## Al₇P₂As₃Sb₂ (space group R3m)
GGA-PBEsol results
volume per atom: 23.8 A^3/atom

## Mg₂SnS₃O (space group Cm)
r²SCAN+D3(BJ) results
volume per atom: 21.0 A^3/atom

## InGa₄P₂Bi₃ (space group R3m)
HSE results
volume per atom: 28.2 A^3/atom

## Ga₂AlPSb₂ (space group P3m1), -1.5% strain applied along the [1-100] axis
GGA-PBEsol results
volume per atom: 25.7 A^3/atom

## Zn₄Se₂STe (space group Cm)
N12 results
volume per atom: 23.0 A^3/atom

## Cd₄S₂SeTe (space group R3m)
LDA+U results
volume per atom: 27.0 A^3/atom

## InSiTe₃ (space group P-31m), -2.4% strain applied along the [1-100] axis
rVV10 results
volume per atom: 31.8 A^3/atom

## CO2 (space group I-4m2)
GGA-PBEsol results
volume per atom: 8.0 A^3/atom
experiment: CO2 (Pa-3): volume 14.82 Å³/atom (150 K, diffraction)

## SnSi₃Ge₆ (space group Cm)
GFN1-xTB (tight binding) results
volume per atom: 24.3 A^3/atom

## Pb₂ZnSSe₂ (space group P3m1)
GGA-PBEsol results
volume per atom: 30.0 A^3/atom

## BaCo₂F₆ (space group P-31m), +0.8% strain applied along the [11-20] axis
r²SCAN results
volume per atom: 15.6 A^3/atom

## SiGeO₄ (space group P1), (100)-plane biaxial strain: +0.5%
MACE-MPA-0 (machine-learned potential) results
volume per atom: 14.1 A^3/atom